Calculated properties

r²SCAN+rVV10 predicts that La$_2$Zn$_3$P$_4$ [P2$_1$/m] has a calculated direct band gap of 0.53 eV. HSE06 predicts that CuFe2Au2F14 [P-1] has a calculated direct band gap of 3.27 eV. HSE06 gives LiPN2 [Pna21] a calculated direct band gap of 6.75 eV. HSE06 predicts that Lu$_2$BeO$_4$ [Fddd] has a calculated direct band gap of 5.09 eV. HSE06 gives CeVO$_4$ [P2/c] a calculated direct band gap of 1.38 eV. Experimentally, CeVO4 (I41/amd) has a band gap of 1.8 eV (powder, diffuse reflectance). HSE06 predicts that trigonal Te has a calculated direct band gap of 0.63 eV. Measurements on Te (P3121) find a band gap of 0.33 eV (0 K). r²SCAN+U predicts that NaMnCrO$_4$ [Imma] has a calculated direct band gap of 1.12 eV. HSE06 predicts that BaSrLaMnSiHF$_4$ [R3m] has a calculated direct band gap of 1.19 eV. HSE06 predicts that Cs$_3$Au$_3$Bi$_2$ [Cmcm] has a calculated direct band gap of 1.52 eV and a calculated E$_{gap}$ with SO coupling of 1.37 eV. HSE06 gives Zn$_3$(PO$_4$)$_2$ [P$\bar{1}$] a calculated direct band gap of 5.56 eV. HSE06 predicts that GdBrCl [P6$_3$mc] has a calculated direct band gap of 1.65 eV. r²SCAN+rVV10 gives BiGeS4 [P-1] a calculated direct band gap of 2.10 eV. r2SCAN predicts that Y$_3$MoN$_5$ [Pbcm] has a calculated direct band gap of 1.72 eV. r²SCAN+rVV10 gives LN-type ZnSnO$_3$ a calculated direct band gap of 2.02 eV. When ZnSnO3 (R3c) is measured, the band gap is 3.4 eV. r²SCAN+rVV10 gives Sc$_2$Te$_2$Se [R$\bar{3}$m] a calculated direct band gap of 1.28 eV. HSE06 predicts that La$_6$Mg$_5$Ti$_5$O$_{24}$ [P$\bar{1}$] has a calculated direct band gap of 4.10 eV.